Computed values

Fe2P-type Pd2Si by HSE06 hybrid DFT → net magnetization 0.00 μB per atom
triclinic CuWO4 (space group P-1) by rVV10, Reuss's bound, as under hydrostatic pressure → bulk modulus B_0 83 GPa; vs measured: bulk modulus 139 GPa
L12 Pd3Pb by RPBE → cell parameter a 4.152 angstrom; vs measured: a = 4.036 Å (single crystal, powder X-ray diffraction)
CsCl-type RuAl by SCAN → formation enthalpy -0.85 eV/atom; vs measured: formation enthalpy -120 kJ/mol
spinel-type K2Zn(CN)4 by rev-vdW-DF2 → isotropic shear modulus 3.84 GPa, polycrystalline Young's modulus E 10.8 GPa, Poisson coefficient ν in the isotropic approximation 0.405, elastic stiffness coefficient c11 26.1 GPa, elastic stiffness coefficient c12 15.3 GPa, elastic stiffness coefficient c13 15.3 GPa
chalcopyrite-type ZnSiP2 by AM05 → cell parameter a 5.359 angstrom, lattice constant c 10.453 angstrom; vs measured: a = 5.399 Å (chalcopyrite, 298 K)
beryl (Be3Al2Si6O18) by HSE06 hybrid DFT → static dielectric constant 5.2; vs measured: static permittivity 6.75 (beryl)
α-NiS by OFR2 → isotropic shear modulus 19.2 GPa, polycrystalline Young's modulus E 55.1 GPa, Poisson coefficient ν in the isotropic approximation 0.439, elastic stiffness coefficient c11 193 GPa, elastic stiffness coefficient c12 153 GPa, elastic stiffness coefficient c13 107 GPa
Pb5Ge3O11 (space group P3) by HSE06+D3 → bulk modulus B_0 39 GPa; vs measured: bulk modulus 39.51 GPa (trigonal, single crystal, 298 K, Hill average of single-crystal constants, adiabatic, ultrasonic pulse)
CsTmZnTe3 (space group Cmcm) by r2SCAN+D4 → V/N 35.5 Å^3/atom; vs measured: volume 34.86 Å³/atom (153 K, diffraction)
cubic CoO (space group Fm-3m) by DFT (PBE) (remark: in its own antiferromagnetic order) → net magnetization 0.00 μB per atom
perite PbBiO2Cl by rVV10 → V/N 20.2 Å^3/atom; vs measured: volume 19.49 Å³/atom (diffraction)
Cs3Sb2Br9 (space group P-3m1) by r2SCAN+D4 → cell parameter a 7.906 angstrom, lattice constant c 9.736 angstrom; vs measured: a = 7.93, c = 9.716 Å
rock-salt AgF (space group Fm-3m) by r2SCAN+rVV10 (remark: without LO-TO splitting) → highest phonon wavenumber at q = 0 (without LO–TO splitting) 206 cm^-1; vs measured: zone-centre TO phonon 176 cm⁻¹ (low temperature)
Cr3Si (space group Pm-3n) by PBE+D3 → elastic stiffness coefficient c33 521 GPa, elastic stiffness coefficient c44 154 GPa, elastic stiffness coefficient c66 154 GPa; vs measured: C44 128.7 GPa (single crystal, ultrasonic wave speeds)
HfNiSn half-Heusler by vdW-DF2 → formation enthalpy -0.48 eV/atom
B2 TlCl, geometry: r2SCAN-rVV10 by G0W0 from r2SCAN → calculated smallest valence-to-conduction band separation at the same k-point 3.70 eV; vs measured: smallest direct gap 3.42 eV
CdCl2-type NiCl2 (space group R-3m) by rev-vdW-DF2 → cell parameter a 3.457 angstrom, lattice constant c 16.950 angstrom; vs measured: a = 3.481, c = 17.3 Å (CdCl2 type, 298 K)
malayaite (CaSnSiO5), r²SCAN-relaxed geometry by AFQMC, under hydrostatic pressure (remark: in a supercell of 16 atoms, carried to the infinite crystal by the RPA) → bulk modulus B_0 123 GPa
cubic NaClO3 by r2SCANh (remark: of the electrons alone, at long wavelengths) → refractive index n 1.51, refractive index anisotropy (Δn) 0.000; vs measured: refractive index 1.515 (powder, at 589 nm, grain immersion in white light)
TiB (space group Pnma) by PBE0 → V/N 10.4 Å^3/atom; vs measured: volume 10.67 Å³/atom (diffraction)
chalcopyrite LiGaTe2 (space group I-42d), on the r2SCAN+rVV10 structure by HISS → calculated smallest valence-to-conduction band separation at the same k-point 2.98 eV; vs measured: band gap 2.41 eV
matlockite-type PbBrF by RPBE (remark: it relaxed far from the starting structure) → cell parameter a 4.178 angstrom, lattice constant c 10.362 angstrom; vs measured: a = 4.18, c = 7.59 Å
Pd2ZrSn (space group Fm-3m) by OFR2 → V/N 17.6 Å^3/atom
A15 Nb3Ge by revTPSS → longitudinal wave velocity v_l 5.70 km/s, S-wave velocity V_S 2.84 km/s, Debye characteristic temperature 370 K; vs measured: longitudinal speed of sound 5.78 km/s (300 K), transverse speed of sound 2.9 km/s (300 K), Debye temperature 302 K (calorimetric, low-temperature specific heat)
Cs2Hg3S4 (space group Ibam) by MS2 → formation enthalpy -0.65 eV/atom
BiCdO2Cl (space group P21/m), on the r2SCAN+rVV10 structure by CAM-B3LYP → calculated smallest valence-to-conduction band separation at the same k-point 7.20 eV
rhombohedral Bi2Se3 (space group R-3m) by r2SCAN meta-GGA → V/N 30.3 Å^3/atom; vs measured: volume 28.38 Å³/atom (diffraction)
Bi2WO6 (space group Pca21), on the r2SCAN structure by r2SCAN0 → calculated smallest valence-to-conduction band separation at the same k-point 4.33 eV
InGaO3 II by revPBE → cell parameter a 3.385 angstrom, lattice constant c 12.296 angstrom; vs measured: a = 3.31, c = 12.039 Å (diffraction)
CsGeB3O7 (space group Pna2_1) by MS2 → V/N 13.8 Å^3/atom; vs measured: volume 13.69 Å³/atom (293 K, diffraction)
pyrite-type SiAs2 by r2SCAN+D4 → cell parameter a 6.026 angstrom; vs measured: a = 6.023 Å (diffraction)